DFT (PBE) gives nickeline (NiAs) (P63/mmc) a V/N of 14.5 Å³/atom. Measurements on it find a volume of 14.07 Å³/atom (diffraction).
PET-MAD-S 1.6 (machine-learned potential) predicts that tetragonal Ge2 Sb1 Sc1 Te2 (P4mm, No. 99) (+0.5% isotropic strain within the (001) plane) has a V/N of 24.2 Å³/atom.
PBE+D3(BJ) gives cubic In1 Te1 (Fm-3m, No. 225) a V/N of 29.3 Å³/atom. As measured, In1 Te1 (Fm-3m) has a volume of 29.22 Å³/atom (diffraction).
DFT (PBE) gives hexagonal Co1 Ga3 Tm2 (P6_3/mmc, No. 194) a V/N of 17.9 Å³/atom.
LAK predicts that cubic GaSb has a V/N of 30.6 Å³/atom.
PBE+U gives rhombohedral Ca3 Fe1 In1 O6 (R-3c, No. 167) a V/N of 12.8 Å³/atom.
DFT (r2SCAN) gives orthorhombic Al1 As1 In2 N2 (Imm2, No. 44) a V/N of 17.2 Å³/atom.
PET-OMat-S (machine-learned potential) predicts that orthorhombic Co1 Lu1 Rh1 (Imma, No. 74) (+3% isotropic strain within the (001) plane) has a V/N of 16.3 Å³/atom.
AM05 predicts that epsilon-TaN (P-62m, No. 189) (+3% isotropic strain within the (0001) plane) has a V/N of 11.7 Å³/atom. Measurements on unstrained TaN (P-62m) find a volume of 11.34 Å³/atom (diffraction).
DFT (PBE) predicts that YP (Fm-3m) has a V/N of 22.9 Å³/atom. In experiments on it, the volume is 22.57 Å³/atom (diffraction).
PBE+D3(BJ) predicts that hexagonal Se1 Zn1 (P6_222, No. 180) has a V/N of 20.4 Å³/atom. When Se1 Zn1 (F-43m) is measured, the volume is 22.55 Å³/atom (diffraction).
DFT (PBE) predicts that cubic La6 Mn6 Si17 (I-43m, No. 217) has a V/N of 20.9 Å³/atom.
AM05 gives orthorhombic N3 Nb1 Ti2 (Immm, No. 71) a V/N of 9.7 Å³/atom.
DFT (PBEsol) predicts that monoclinic Cd1 Mg5 O6 (Cm, No. 8) has a V/N of 12.5 Å³/atom.
DFT (PBEsol) gives monoclinic As2 Cl8 S2 Zn3 (C2/m, No. 12) a V/N of 26.9 Å³/atom.
DFT (PBEsol) gives orthorhombic Al1 Ni1 (Pnma, No. 62) a V/N of 11.9 Å³/atom. Experimentally, Al1 Ni1 (Pm-3m) has a volume of 11.96 Å³/atom (diffraction).
GFN1-xTB (tight binding) gives InGaN2 (P3m1) (+1% biaxial strain in the (10-10) plane) a V/N of 15.2 Å³/atom.
DFT (LDA) gives orthorhombic Co1 Cu4 Ni1 Sn2 (Amm2, No. 38) a V/N of 12.9 Å³/atom.
DFT (PBE) gives trigonal Cd1 Mn1 S1 Se1 (P3m1, No. 156) ((10-11)-layered antiferromagnetic order) a V/N of 25.5 Å³/atom.
DFT (PBE) gives orthorhombic Ni1 Si1 Ta1 (Pnma, No. 62) a V/N of 13.5 Å³/atom.
PET-OMat-S (machine-learned potential) predicts that tetragonal Mg2 N4 Si1 Sn1 (I-4, No. 82) (-0.75% isotropic strain within the (100) plane) has a V/N of 12.4 Å³/atom.
rev-vdW-DF2 gives trigonal Pt4 Se4 Te6 Ti1 (P3m1, No. 156) a V/N of 23.7 Å³/atom.
rev-vdW-DF2 gives rhombohedral Al1 Li1 Te2 (R3m, No. 160) a V/N of 30.0 Å³/atom.
DFT (PBEsol) gives α-RhBi2 a V/N of 24.2 Å³/atom. As measured, it has a volume of 24.14 Å³/atom (diffraction).